Benchmark for U2RhIn8 (P4/mmm)

Debye temperature: experiment: 150 K (tetragonal Ho2CoGa8-type, single crystal, calorimetric, specific heat) | calculated: r²SCAN 252 K
Band gap: experiment: 0 eV (a metal, no gap) | calculated: r²SCAN 0.00 eV